PBEsol+DMFT at 600 K predicts that Ag2CuF4 (Cmce) (double counting: following, kelvin: 600) has a magnetic ions' share of the states at the poorer edge of the gap by DMFT, taken as 0 if there is no gap or a wide band sets it of 0.0 %. r2SCAN meta-GGA gives CuScS2 (copper scandium sulfide) (Cm) (spin-paired calculation) a calculated least direct gap of 1.12 eV. In experiments on CuScS2 (P3m1), the smallest direct gap is 2.3 eV (optical absorption).